First-principles data

potassium aluminum molybdate (P-3m1) by PET-MAD-S 1.6 (machine-learned potential) -> mean atomic volume 15.7 Å³/atom
Ni6GeSi2 (P-6), on the lattice of Pd6GeSi2 by r2SCAN -> near-Fermi-level density of states (DOS, window half-width ≈ 0.2 eV) 0.393 states/eV per atom
Al3BN2P2 (Cm) by SG4 -> mean atomic volume 12.9 Å³/atom
Au2GeSSe2 (Cmc2_1) by LC-ωPBE (remark: doubtful: it relaxed to a cell whose proportions differ from the given one's by over 8%) -> mean atomic volume 28.7 Å³/atom
CsGaS2 (I4/mcm) by r²SCAN+D3(BJ) -> calculated Eg 3.13 eV
ZnCu2GeTe4 (I-4), +1% biaxial strain in the (110) plane, other dimensions held by BEEF-vdW -> energy difference ΔE with respect to the unstrained lattice 1.693 meV/atom, average in-plane stress (tensile positive) 0.975 GPa
InZr6Si (Pm-3) by SevenNet-l3i5 (machine-learned potential) -> softest optical mode frequency at q = 0 (negative if unstable) 90.72 1/cm
In4Ga2N3As3 (Pmm2) by PBEsol -> G_VRH 35.40 GPa, VRH Young's modulus 93.92 GPa, Hill-averaged Poisson ratio 0.327, calculated Vickers hardness (empirical relation) 5.346 GPa, vL (polycrystal) 4.725 km s⁻¹, polycrystalline shear wave velocity 2.399 km s⁻¹
NbW3C4 (Amm2) by PBEsol -> formation enthalpy -0.23 eV/atom
AgK3Rb2O2Te (Pmm2), +2% biaxial strain in the (100) plane by DD-RSH-CAM -> calculated Eg^dir 3.688 eV
cadmium(II) sulfide (P3_121) by Stillinger-Weber (force field) -> mean atomic volume 24.3 Å³/atom [observed: CdS (F-43m): volume 24.81 Å³/atom (diffraction)]
Ag2LaMg (Fm-3m) by LDA -> calculated Eg 0.00 eV